DFT results

SrIr2Ge2 [I4/mmm] | GGA-PBEsol | volume per atom: 19 Å^3/atom
Lu6In5AlO18 [Cm] | r²SCANh | volume per atom: 13 Å^3/atom
Lu3SbO7 [Cmcm] | r²SCANh | volume per atom: 13 Å^3/atom
Ag2PbO2 [C2/c] | HSE06 | volume per atom: 18 Å^3/atom [observed: volume 17.30 Å³/atom (diffraction)]
HfMoN [P4/nmm] | r²SCAN | volume per atom: 13 Å^3/atom
melilite-type Ca2ZnSi2O7 | r²SCAN | volume per atom: 13 Å^3/atom [observed: volume 12.80 Å³/atom (diffraction)]
La2SnAs [R-3m] | r²SCAN+rVV10 | volume per atom: 32 Å^3/atom
YSeF [Cmcm] | r²SCAN | volume per atom: 22 Å^3/atom [observed: YSeF (Pnma): volume 21.28 Å³/atom (diffraction)]
Mo4Cr3 [I4/mmm], non-spin-polarized | r²SCAN | volume per atom: 14 Å^3/atom
CsBiO2 [C2/c] | r²SCAN | volume per atom: 25 Å^3/atom
Pd5Ge2 [P4/mmm] | r²SCAN | volume per atom: 15 Å^3/atom
MgZn4Te5 [P3m1] | HSE06 | volume per atom: 30 Å^3/atom